Calculated properties

## zircon-type VYO4, structure from r2SCAN relaxation
G₀W₀@HSE06 results
calculated direct band gap: 5.30 eV
expt.: band gap 3.78 eV (optical absorption)

## monoclinic AuPt2Ca2 (C2/c)
DFT (r2SCAN) results
EFG tensor eigenvalue Vzz for Pt: 32.6 ×10²¹ V/m²
electric field gradient asymmetry η at the platinum nucleus: 0.87

## a-Ti0.62N0.26Zn0.12
DFT (r2SCAN) results
remark: a learned potential made the glass
E: 137.773 GPa

## B2 CoTi (Pm-3m)
BEEF-vdW results
E_form: -0.4 eV atom⁻¹
expt.: formation enthalpy -82.6 kJ/mol (298 K, direct synthesis calorimetry)

## hexagonal Sn2ZnSc6 (P-62m)
DFT (r2SCAN) results
TC: 482 K
spin-wave stiffness constant D: 863 meV Å²
exchange stiffness: 7.8 pJ/m

## RbFeTeO6 (P312)
r²SCAN + spin-orbit coupling results
MCA constant: 0.013 MJ/m³
magnetic anisotropy energy (MAE): 0.011 meV per magnetic atom

## orthorhombic BaSbO2Cl (Cmcm), substitutional Fe impurity at the Sb site, in the growth limit that most favours this defect
r²SCAN with HSE06 band edges results
formation energy E_f of the defect with charge +1 for a Fermi level at the top of the valence band: 0.12 eV
formation energy E_f of the defect with charge 0 for a Fermi level at the top of the valence band: 0.56 eV

## triclinic V3Sc2O8 (P-1)
r²SCAN+U shifted to the HSE06 gap results
absorption coefficient at 589 nm from direct transitions: 9.6 per μm

## Zr4PtCu3 (Pmm2)
DFT (r2SCAN) results
EFG tensor eigenvalue Vzz for Pt: 31.1 ×10²¹ V/m²
electric field gradient asymmetry η at the platinum nucleus: 0.33

## monoclinic Cu2PtNi (C2/m)
r²SCAN + spin-orbit coupling results
MCA constant: 0.45 MJ/m³
magnetic anisotropy energy (MAE): 0.14 meV per magnetic atom

## W5Si3(101) [I4/mcm] grown on AlPO4(10-10) [P3121]
r²SCAN+rVV10 results
interface dipole: 1.18 eV

## rhombohedral SnAu4P10 (R3m)
DFT (r2SCAN) results
rms atomic displacement of gold per Cartesian direction at 298 K: 0.168 Å
rms atomic displacement of tin per Cartesian direction at 298 K: 0.144 Å
rms atomic displacement of phosphorus per Cartesian direction at 298 K: 0.086 Å

## 1L-GaTe/1L-Bi2Te3
r²SCAN+rVV10 with HSE06 band edges results
remark: this method failed a lab check: barrier for holes
valence band discontinuity ΔEv (positive if higher in Bi2Te3): 0.105 eV

## triclinic Hg2MgCl6 (P-1)
r²SCAN+rVV10 results
EFG tensor eigenvalue Vzz for Hg: -37.5 ×10²¹ V/m²
electric field gradient asymmetry η at the mercury nucleus: 0.11

## monoclinic Ga2BaSiO6 (C2/c), T/K = 300
DFT (r2SCAN) results
lattice heat conductivity: 1.7 W m⁻¹ K⁻¹
isotopically pure lattice thermal conductivity: 1.7 W m⁻¹ K⁻¹
phonon thermal conductivity for a grain size of 100 nm: 1.6 W m⁻¹ K⁻¹
thermal diffusivity of the lattice: 0.85 mm²/s
specific-heat-weighted anharmonic phonon linewidth in percent of frequency: 3.5

## monoclinic SnP2O7 (P21/c)
DFT (r2SCAN) results
square root of the a-axis mean-square displacement of Sn at 298 K: 0.067 Å
rms displacement u_rms of Sn along [010] at T = 298 K: 0.067 Å
root-mean-square displacement of tin along the c axis at 298 K: 0.073 Å
square root of the a-axis mean-square displacement of P at 298 K: 0.074 Å
rms displacement u_rms of P along [010] at T = 298 K: 0.071 Å
root-mean-square displacement of phosphorus along the c axis at 298 K: 0.068 Å

## rhombohedral Al4Zr3C6 (R-3m), electrons as charge carriers
HSE06 + spin-orbit coupling results
thermopower at 900 K for a doping level of 1e+20 cm⁻³: -1 uV/K

## tetragonal ZrOTe (P4/nmm), substitutional N impurity at the O site, in the growth limit that most favours this defect
r²SCAN+rVV10 with HSE06 band edges results
formation energy E_f of the defect with charge 0 for a Fermi level at the top of the valence band: 0.54 eV
formation energy E_f of the defect with charge -1 for a Fermi level at the top of the valence band: 0.55 eV

## Rh2PtZn (Cm)
DFT (r2SCAN) results
EFG tensor eigenvalue Vzz for Pt: 2.95 ×10²¹ V/m²
electric field gradient asymmetry η at the platinum nucleus: 0.43

## MnOF2 (P-1)
r²SCAN+U+rVV10 results
EFG tensor eigenvalue Vzz for Mn: 5.16 ×10²¹ V/m²
electric field gradient asymmetry η at the manganese nucleus: 0.04
unsigned quadrupole coupling constant (QCC) of Mn: 41.2 MHz
highest-frequency Mn NQR line: 12.3 MHz
EFG tensor eigenvalue Vzz for O: 14.3 ×10²¹ V/m²
electric field gradient asymmetry η at the oxygen nucleus: 0.04

## LaNbO4 (I41/a), La on Nb's site
r²SCAN with HSE06 band edges results
remark: further charges may be stable
(−2/−1) level relative to the valence band maximum: 1.35 eV
(−2/−1) level's depth below the conduction band minimum: 4.42 eV

## CaAu3Ga (Pa-3)
DFT (r2SCAN) results
unsigned quadrupole coupling constant (QCC) of Au: 256 MHz
highest-frequency Au NQR line: 133 MHz

## orthorhombic AuTh (Cmcm)
DFT (r2SCAN) results
unsigned quadrupole coupling constant (QCC) of Au: 318 MHz
highest-frequency Au NQR line: 165 MHz

## monoclinic OsCuYb2O6 (C2/m)
r²SCAN+U results
mean atoms-in-molecules (AIM) basin volume for Yb: 13.3 Å^3
mean atoms-in-molecules (AIM) basin volume for Cu: 10.0 Å^3
mean atoms-in-molecules (AIM) basin volume for Os: 10.7 Å^3
mean atoms-in-molecules (AIM) basin volume for O: 12.0 Å^3

## orthorhombic OsPuB4 (Cmmm)
DFT (r2SCAN) results
EFG tensor eigenvalue Vzz for Os: -6.11 ×10²¹ V/m²
electric field gradient asymmetry η at the osmium nucleus: 0.85
unsigned quadrupole coupling constant (QCC) of Os: 127 MHz
highest-frequency Os NQR line: 70.8 MHz

## cubic ZrBaO3 (Pm-3m), substitutional La impurity at the Ba site, in the growth limit that most favours this defect
r²SCAN with HSE06 band edges results
remark: further charges may be stable
formation energy ΔEf with the Fermi level at the center of the bandgap: -1.39 eV

## tetragonal ZnPt2Pd9 (P4/mmm)
r²SCAN + spin-orbit coupling results
MCA constant: 0.085 MJ/m³
magnetic anisotropy energy (MAE): 0.0086 meV per magnetic atom

## rhombohedral AlFe4VSi2 (R-3m), mobile holes (h⁺)
HSE06 + spin-orbit coupling results
thermopower at 900 K for a doping level of 1e+18 cm⁻³: 732 uV/K
thermopower at 900 K for a doping level of 1e+19 cm⁻³: 543 uV/K
thermopower at 900 K for a doping level of 1e+20 cm⁻³: 347 uV/K
thermopower at 900 K for a doping level of 1e+21 cm⁻³: 165 uV/K

## trigonal MnCd2Rb3Cl9 (P-3m1)
r²SCAN + spin-orbit coupling results
orbital moment μL of Mn for spins parallel to the a axis: 0.004 Bohr magnetons
Mn orbital moment for magnetization along [−0.10 −0.19 1]: 0.004 Bohr magnetons

## CsHgPO4 (Pnma)
DFT (r2SCAN) results
EFG tensor eigenvalue Vzz for Hg: -43.3 ×10²¹ V/m²
electric field gradient asymmetry η at the mercury nucleus: 0.08

## monoclinic AgPd8Ni2 (C2/m)
r²SCAN + spin-orbit coupling results
Ni orbital moment for magnetization along [0.17 0 1]: 0.077 Bohr magnetons

## tetragonal Y2SbO2 (I4/mmm)
DFT (r2SCAN) results
luminous transmittance of a 10 nm thick film: 86 %